Calculated properties

Formula	Space group	Case	Theory	Remark	Result	measured
gallium monoselenide	I4/mmm	-	PBEsol	-	average volume per atom 19.9 Å^3/atom	GaSe (P63/mmc): volume 24.13 Å³/atom (diffraction)
BaFePdP2	F222	-	PBEsol	-	ΔH_f -0.81 eV per atom	-
Zr4N3	R3m	+1.6% biaxial strain in the (0001) plane, other dimensions held	PBEsol	doubtful: the average over energy may be far from the value at the Fermi level itself, and can even change the other way	average DOS within approximately ±0.2 eV of the Fermi level 0.663 states/eV per atom	-
DyIBr	P2_1/m	-	HSE06+D3(BJ)	-	net magnetization 1.33 μB per atom	-
POI3	Pmn21	-	r2SCAN+D4	doubtful: it includes the strain energy of another functional's geometry	ΔH_f -0.75 eV per atom	-
rhombohedral S	R-3	+0.75% biaxial strain in the (0001) plane	r2SCAN+D3(BJ)	-	computed E_g 2.16 eV	unstrained S (orthorhombic, Fddd): band gap 2.6 eV
Ag6PO5Br	F-43m	-	r2SCAN	-	computed E_g 0.00 eV	-
hafnium(IV) sulfide	Fd-3m	-	HSE06+D3	-	computed E_g^dir 1.334 eV	-